C8H26Al2N4 in P-1, No. 2, P = 3 GPa
functional: r2SCAN+D4
remark: doubtful: the cell isn't fully relaxed
cell volume per atom: 7.0 A^3/atom

In3B2PAs4 in Imm2, No. 44
functional: LDA
remark: doubtful: it includes the strain energy of another functional's geometry
heat of formation: 0.12 eV atom⁻¹

CaV2In4 in I4/mmm
functional: PBEsol
remark: not the ground state
total magnetic moment per atom: 0.12 Bohr magnetons per atom

Ti4InSiC2 in P-6m2, No. 187
functional: PET-OMAD-S (machine-learned potential)
lowest optical phonon frequency at Γ (imaginary shown as negative): 78.53 1/cm

NpAl3 in Pm-3m
functional: PBEsol
mass density: 7.100 g/cm^3
⟨d_NN⟩: 2.974 angstrom
cell length a: 4.205 angstrom
⟨d⟩ from the Al site to its 12 NNs: 2.974 angstrom
measured: density 6.817 g/cm³ (X-ray density), a = 4.262 Å (X-ray diffraction)

B1 CdSe, +0.75% uniaxial strain parallel to [001]
functional: OFR2
DOS near E_F (about ±0.2 eV): 0.264 states/eV per atom
⟨v_F⟩: 3.560 10⁵ m/s
strain-induced change in total energy: 0.255 meV/atom
stress along the uniaxial loading direction (positive for tension): 0.740 GPa

C7BrF4N in Pna21, at 1 GPa
functional: r2SCAN+D3(BJ)+SOC
conduction-band effective mass: 3.04 m0

HgCdSeTe in P3m1, No. 156
functional: PBEsol0
calculated direct gap E_g,dir: 0.868 eV